When an O atom (bonded to 3 In; 2.98 Å from the defect) at an O vacancy (charge 0; the missing O was bonded to 2 In and 2 Zn; nearest metals Zn at 1.5 Å, Zn at 1.9 Å, In at 1.9 Å, In at 2.4 Å and Ga at 3.5 Å) in melt-quenched amorphous InGaZnO$_4$ (quench rate 270 K/ps) is calculated with HSE06 on r2SCAN geometries (remark: such values missed their lab check; a learned potential made the glass), the ¹⁷O NMR quadrupolar coupling parameter C_Q is 6.81 MHz.
When $\mathrm{O_{F}}$-$\mathrm{H_{i}}$ in CaF$_2$ (calcium fluoride) (#225) (charge 0, C3v symmetry, local vibrational mode: the 2nd highest of 2, a bend or wag of H across its bond to O, 2-fold degenerate) is calculated with PBEsol at r2SCAN's lattice, the harmonic wavenumber ν̃ is 761 cm-1.
We ran PW6B95-D3(BJ)//ωB97X-D3(BJ) on the vapor-phase conversion of Cu(acac)2 and AlH$_3$ into CuH(acac) and AlH$_2$(acac) via exchange of ligands (acac: acetylacetonate) (remark: not checked against measurements) and found that its 298 K reaction enthalpy is -109.9 kJ mol⁻¹.
When the Langmuir–Hinshelwood step MoO$_2$Br$_2$* + SiH$_3$* → MoO$_2$Br* + SiH$_3$Br* on Mo(110) is calculated with harmonic transition-state theory on r2SCAN+rVV10//rev-vdW-DF2 (remark: the same calculation in rev-vdW-DF2 missed its lab check on barriers; a much lower path may exist; only an estimate, as no saddle converged; further bonds break past the saddle), the log10 of the forward rate coefficient in s⁻¹ per surface site at 200 °C, for unit coverages of the reactants is -41.7, the log10 of the forward rate coefficient in s⁻¹ per surface site at 300 °C, for unit coverages of the reactants is -31.8, the log10 of the forward rate coefficient in s⁻¹ per surface site at 400 °C, for unit coverages of the reactants is -24.8 and the log10 of the reverse rate coefficient in s⁻¹ per surface site at 300 °C, for unit coverages of the reacting species is -22.9.
When the reaction Al(CH3CH(CH2)CH3)3Cl* + RhCl2* → Al(CH3CH(CH2)CH3)2Cl* + Rh(CH3CH(CH2)CH3)Cl2* on Al/Rh-terminated RhAl(110) is calculated with rev-vdW-DF2 (remark: a much lower path may exist; further bonds break past the saddle), the Al-C bond length in the transition state (breaking bond) is 2.24 Å, the forming C-Rh bond distance at the TS is 2.48 Å, the imaginary frequency of the transition state (magnitude, rigid slab) is 266 cm-1, the q$_{ads}$(TS), net Bader charge is -1.74 e and the change in forward activation energy on including zero-point energy is 0.01 eV.
We ran PBEsol on the [11$\bar{2}$]-oriented open step edge on the (111) face of Ir (#225) (unreconstructed, one layer high, from the vicinal (132) surface with terraces 5.4 Å wide) (remark: the same calculation in r2SCAN+rVV10 missed its lab check) and found that its step formation energy E$_{step}$ per unit cell along the step is 1482 meV and its E$_{step}$ per unit length is 315.4 meV/Å.
When the reaction MoOF4 → MoF4* + O* on clean Ru(0001) (1.01 nm² cell) is calculated with optB88-vdW//r2SCAN+rVV10 (remark: r2SCAN+rVV10 missed its lab check on barriers; a lower path may exist; a structure isn't fully relaxed; an unconfirmed saddle; the adsorbed molecule has a nearly broken bond), the ΔE‡ (from the adsorbed state) is 0.39 eV.
We ran r2SCAN on an O atom (neighbours In at 2.06 Å (which has 5 O), In at 2.20 Å (6 O), In at 2.27 Å (6 O); 3.36 Å from the defect) at an O vacancy (charge +1; the missing O was bonded to 4 In; nearest metals In at 2.1 Å, In at 2.1 Å, In at 2.4 Å, In at 2.4 Å and Ga at 3.8 Å) in amorphous In-Ga-O with In:Ga = 2:1 (remark: not checked against measurements; a learned potential made the glass; it may ionize in a larger cell) and found that its Fermi contact coupling A$_{iso}$ of ¹⁷O is -36.3 MHz, its smallest-magnitude principal value of the ¹⁷O hyperfine tensor is -26.1 MHz, its principal ¹⁷O HFCC (middle in magnitude) is -26.4 MHz and its principal ¹⁷O HFCC (largest in magnitude) is -56.4 MHz.
We ran CCSD(T)//ωB97X-D3(BJ) on the electron-induced dipolar dissociation of gaseous AlCl(OH) into AlCl⁺ and OH⁻ (remark: not checked against measurements) and found that its thermochemical reaction threshold ΔE(0 K) is 10.87 eV.
We ran RPBE//rev-vdW-DF2 on Co(0001) with adsorbed CHCHCHCHCO (remark: the same calculation in rev-vdW-DF2 missed its lab check) and found that its E$_{form}$ (ref. CH$_4$(g), H$_2$O(g), H$_2$(g)) is 7.60 eV.
When Ti$_3$B$_4$ (titanium boride) (#71) (axes a < b < c) is calculated with r2SCAN, the cell parameter a is 3.033 Å, the lattice parameter b is 3.256 Å and the lattice parameter c is 13.720 Å. In the lab, it shows a = 3.259, b = 13.73, c = 3.032 Å (powder X-ray diffraction, on the paper's own axes).
We ran LAK on r2SCAN geometries on an O atom (bonded to 4 In; 3.21 Å from the defect) at an O vacancy holding one H (charge -1; as H on metal; the missing O was bonded to 2 In and 2 Ga; nearest metals Ga at 2.0 Å, In at 2.2 Å, In at 2.4 Å, Ga at 2.5 Å and Ga at 3.3 Å) in amorphous In-Ga-O with In:Ga = 3:1 (remark: such values missed their lab check; a learned potential made the glass; it may ionize in a larger cell; metals trap two of the electrons, and in HSE06 such forms are almost never as stable as charge +1; includes a lasting rearrangement of the glass) and found that its ¹⁷O NMR quadrupolar coupling parameter C_Q is 1.42 MHz.
We ran r2SCAN+rVV10 on antipolar Pbca-HfO$_2$ with 12.5% of the host cations replaced by yttrium and 12.5% by tantalum (stress-free, one quasi-random Hf24Y4Ta4O64 cell) (remark: not checked against measurements) and found that its computed band-gap energy (counting any defect levels) is 3.97 eV.
We ran r2SCAN on an In atom (neighbours O at 2.15, 2.17, 2.17, 2.19, 2.20 and 2.26 Å; nearest metal Ga at 3.02 Å; 5.28 Å from the defect) at an O vacancy (charge +1; the missing O was bonded to 3 In; nearest metals In at 1.7 Å, In at 2.1 Å, In at 2.7 Å, In at 3.0 Å and In at 3.5 Å) in non-crystalline In–Ga–Zn oxide with [In]:[Ga]:[Zn] = 10:1:1 (remark: not checked against measurements; a learned potential made the glass; the structure isn't a minimum in HSE06; this method's Ga and In couplings were 30 to 70% too small in two measured radicals; the isotropic part lacks core polarization; this form is never the stable one in HSE06) and found that its isotropic hyperfine constant A$_{iso}$ of ¹¹⁵In is 36.0 MHz, its smallest-magnitude principal value of the ¹¹⁵In hyperfine tensor is 33.4 MHz, its ¹¹⁵In hyperfine coupling tensor principal component (intermediate in magnitude) is 33.8 MHz and its ¹¹⁵In HFCC (largest-magnitude principal component) is 40.8 MHz.
We ran LDA on an anatase TiO$_2$ supercell of 16 formula units with 1 La substituting for Ti and 1 F for O (lowest arrangement found, stress-free, space group Pm, the ideal anatase cell's axes a ≤ b) (remark: not checked against measurements; includes local shifts around the defects) and found that its mean polar displacement Δ_Ti along a is 0.011 Å, its mean polar displacement Δ_Ti along b is 0.000 Å and its average c-axis polar displacement of titanium atoms is 0.002 Å.
When a $\mathrm{Rh_{Ga}}$ center in alpha-GaN (charge +2, no free-carrier scattering, 1e20 defects/cm³, averaged over directions) is calculated with PBEsol (partly with r2SCAN force constants) + T-matrix and Boltzmann transport (remark: the same calculation in r2SCAN missed its lab check on dopants that give free carriers; the defect's scattering is probably a little low; from a small supercell, whose images affect the defect strongly), the lattice thermal conductivity κ$_L$ at 300 K including only the force-constant perturbation of the defect is 143 W/(m·K).
We ran r2SCAN on a $\mathrm{P_{O}}$ center in wurtzite ZnO (in its lowest form at each charge) (remark: not checked against measurements) and found that its lowest principal value of the force dipole tensor at defect charge q = 0 (positive when it dilates the crystal) is 10.3 eV, its middle principal value of the elastic dipole tensor P$_{ij}$ at q = 0 (positive = expands the crystal) is 13.1 eV and its largest principal value of the elastic dipole tensor in charge state 0 (positive for lattice expansion) is 13.2 eV.
We ran r2SCAN+rVV10 on an m-HfO$_2$ (110) slab in vacuum (P21/c, 8 cation layers) (with 3 NH3 taken up on each face per 38 Å² cell) (remark: not checked against measurements; some molecules are loosely bound and turn easily; sensitive to the arrangement of H; the k-mesh can miss a band edge) and found that its ionisation energy I (mean of top and bottom faces) is 5.39 eV, its mean electron affinity of the two faces is 0.89 eV and its computed band-gap energy (counting any surface states) is 4.51 eV.
We ran r2SCAN on an In atom (bonded to 5 O; 3.57 Å from the defect) at an O vacancy holding one H (charge -1; as H on metal; the missing O was bonded to 2 In and 1 Ga; nearest metals Ga at 1.9 Å, In at 2.2 Å, In at 2.5 Å, In at 3.5 Å and In at 3.7 Å) in non-crystalline In–Ga–Zn oxide with [In]:[Ga]:[Zn] = 3:1:1 (remark: such values missed their lab check, which had only other elements; a learned potential made the glass; it may ionize in a larger cell; metals trap two of the electrons, and in HSE06 such forms are almost never as stable as charge +1) and found that its ¹¹⁵In quadrupolar coupling constant C_Q is 199 MHz and its quadrupolar asymmetry parameter η$_Q$ is 0.26.
We ran HSE06 on r2SCAN geometries on an O atom (bonded to 3 Ga; 2.66 Å from the defect) at interstitial H (charge -1; as a hydroxyl; nearest metals Ga at 2.4 Å, Ga at 2.4 Å, Ga at 2.5 Å, Ga at 2.8 Å and Ga at 3.2 Å) in glassy Ga$_2$O$_3$ (remark: such values missed their lab check; a learned potential made the glass; metals trap two of the electrons, and in HSE06 such forms are almost never as stable as charge +1; includes a lasting rearrangement of the glass) and found that its ¹⁷O NMR quadrupolar coupling parameter C_Q is 6.45 MHz.
When a $\mathrm{Al_{i}}$ center in CuAu-I ordered InGaAs$_2$ (an ordered alloy, in the lowest form on its migration path) is calculated with HSE06 (remark: not checked against measurements), the lowest eigenvalue of the elastic dipole tensor in charge state +3, with the Fermi level at the VBM (positive for lattice expansion) is 6.7 eV, the elastic dipole tensor, middle principal component, q = +3, E$_F$ at VBM, positive if the defect expands the lattice is 13.3 eV and the maximum principal elastic dipole, charge +3, E$_F$ − E$_{VBM}$ = 0 (positive for expansion) is 13.3 eV.
When the reaction [C3H4F3S]* + MoCl5 → Cl* + [C3H4F3S]MoCl4 at a full inhibitor layer of CF3C2H4SH (bound by CF3C2H4SH + NH2* → C3H4SF3* + NH3; 3.4 per nm²) on a-Si$_3$N$_4$ with an areal density of 4.3 per nm² for NH$_2$ and 4.3 per nm² for NH (1.16 nm² cell, gas at 10 Pa) is calculated with transition-state theory on HSE06-D3(BJ)//r2SCAN+rVV10 (remark: not checked against measurements; an unconfirmed saddle; its edge-sharing tetrahedra may be unusually reactive; one patch of a glass that a learned potential made; the separated products may be too high; the slab has a lower form; with estimated vibrations), the base-10 logarithm of the per-site net rate in s⁻¹ at 250 °C, assuming no competing reactions is -9.9, the base-10 logarithm of the per-site net rate in s⁻¹ at 400 °C, assuming no competing reactions is -8.2 and the base-10 logarithm of the per-site net rate in s⁻¹ at 550 °C, assuming no competing reactions is -7.0.
We ran harmonic transition-state theory on RPBE//rev-vdW-DF2 on the reaction Ru(chd)(CO)3* → Ru(cyclo[CH2CHCHCHCHCH])(CO)3* + H* on Al-terminated RuAl(100) (chd: 1,3-cyclohexadiene) (remark: the barrier may be too low, as DFT didn't follow the whole path) and found that its log10 of the reverse rate coefficient in s⁻¹ per surface site at 300 °C, for unit coverages of the reacting species is 4.3 and its log10 of the probability of reaction per surface impingement from the gas at 300 °C is -12.9.
We ran r2SCAN+rVV10 on the reaction Si-C + NH3 → Si-NH2 + H-C of one molecule with one Si-C bond in hydrogenated amorphous silicon carbide (SiC:H) with 42% H (modelled as Si40C44H60) (mean over 3 typical bonds) (remark: this method missed its lab check on reaction energies; the glass is a bond-switching model) and found that its energy of the product minus that of the free molecule plus the empty glass is 1.80 eV.